{"compound": "Cs4SnPbSb4", "space_group": "I222", "method": "HSE06", "mass per unit volume [g/cm3]": 4.568, "avg. NN distance r_NN [angstrom]": 3.300, "unit-cell edge length a [angstrom]": 7.628, "b [angstrom]": 8.178, "cell length c [angstrom]": 15.67, "mean Sn–neighbor distance (4 nearest neighbors) [angstrom]": 2.846}
{"compound": "ScSeF", "space_group": "P63/mmc", "method": "AM05", "single-crystal elastic constant C13 [GPa]": 54.35, "single-crystal elastic constant C33 [GPa]": 166.8, "single-crystal elastic constant C44 [GPa]": 65.39, "Poisson's ratio (Voigt–Reuss–Hill average)": 0.279, "polycrystalline P-wave velocity [km s⁻¹]": 5.903, "transverse sound velocity v_t of the polycrystalline aggregate [km s⁻¹]": 3.271}
{"compound": "GeSi₄C₄Sn", "space_group": "I-4", "method": "mBEEF", "formation energy [eV atom⁻¹]": 0.14}
{"compound": "Ca₃Ga₂As₄", "space_group": "C2/c", "method": "r2SCAN", "remark": "doubtful", "total (electronic + ionic) dielectric constant": 20.4}
{"compound": "Ca₂Au₃Ga", "space_group": "Pmm2", "method": "PET-OMat-S (machine-learned potential)", "incompressibility [GPa]": 55}
{"compound": "CrCu₅", "space_group": "Cmmm", "method": "PET-OMat-S (machine-learned potential)", "formation energy [eV atom⁻¹]": 0.15}
{"compound": "coloradoite (HgTe)", "method": "LDA", "mean atomic volume [Å^3/atom]": 33.6, "expt.": "volume = 33.85 Å³/atom (diffraction)"}
{"compound": "Mn5Ge", "space_group": "P-3m1", "method": "r2SCAN", "calculated bandgap [eV]": 0.00}
{"compound": "AgC₂S₂O₆F₆", "space_group": "P-1", "method": "rVV10", "density of states within about 0.4 eV of the Fermi energy [states/eV per atom]": 0.157}
{"compound": "TiTaNb", "space_group": "P3m1", "method": "r2SCAN", "formation energy [eV atom⁻¹]": 0.03}
{"compound": "Ag₂MgGeTe₄", "space_group": "I-4", "method": "HSE06", "calculated bandgap [eV]": 1.15}
{"compound": "FrLi₃S₂", "space_group": "P-3m1", "method": "PBEsol0", "calculated bandgap [eV]": 4.07}
{"compound": "MgZn₂Al₃", "space_group": "Cmmm", "system": "in the MgZn₂Ga₃ lattice", "method": "r2SCAN", "remark": "without LO-TO splitting", "ω_max(Γ) [cm⁻¹]": 317}
{"compound": "Sr₃Ca₃CoCu₂Al₃", "space_group": "Cm", "system": "at 1 GPa", "method": "PET-OMat-S (machine-learned potential)", "lowest zone-centre optic mode frequency (negative when imaginary) [cm⁻¹]": 70.57}
{"compound": "SiF₄", "space_group": "I-43m", "method": "DD-r²SCANH", "calculated minimum direct energy gap [eV]": 16.24}
{"compound": "Sc₂Ru₂Al", "space_group": "Immm", "system": "under biaxial strain of +1.6% in the (001) plane", "method": "HSE06", "calculated bandgap [eV]": 0.00}
{"compound": "Ta4Mo", "space_group": "P-1", "method": "r2SCAN", "mean atomic volume [Å^3/atom]": 17.5}
{"compound": "RaCd₂Sb₂", "space_group": "P-3m1", "system": "at 4 GPa", "method": "HSE06", "lowest zone-centre optic mode frequency (negative when imaginary) [cm⁻¹]": 44.88}
{"compound": "Ag₂Cu₂TiTe₄", "space_group": "I-42m", "method": "PET-MAD-S 1.6 (machine-learned potential)", "mean atomic volume [Å^3/atom]": 26.7}
{"compound": "Cs₃K₃TeS₂Se₃", "space_group": "R3", "method": "PBEsol", "incompressibility [GPa]": 15}
{"compound": "trigonal BaSi₂", "system": "under biaxial strain of -2.25% in the (11-20) plane", "method": "PBEsol", "remark": "doubtful", "direction-averaged resistivity scaling figure of merit (ρ_0λ) [10⁻¹⁶ Ω m²]": 18.89}
{"compound": "Mg6SnO8", "space_group": "Fm-3m", "method": "PBEsol+D3(BJ)", "Poisson's ratio (Voigt–Reuss–Hill average)": 0.208, "polycrystalline P-wave velocity [km s⁻¹]": 8.074, "transverse sound velocity v_t of the polycrystalline aggregate [km s⁻¹]": 4.902, "Debye temperature from elastic constants [K]": 745.0}
{"compound": "CaMgZn", "space_group": "I4mm", "method": "HSE06", "remark": "doubtful: it relaxed to a cell whose proportions differ from the given one's by over 8%", "mean atomic volume [Å^3/atom]": 24.6}
{"compound": "rock-salt CdS", "space_group": "Fm-3m", "system": "+1% biaxial strain in the (110) plane", "method": "HSE06", "remark": "without LO-TO splitting", "ω_max(Γ) [cm⁻¹]": 128, "expt.": "CdS (F-43m): highest zone-centre phonon = 246 cm⁻¹ (film, 4.1 nm, 100 K, in situ resonant Raman)"}